How well do first-principles methods describe Mn4FeSiB2 (I4/mcm)?

Net moment. Experiment gives 0.8759 μB (saturation moment per atom, polycrystal, 5 K, SQUID magnetometry). Calculations give 1.396 μB/atom with r²SCAN.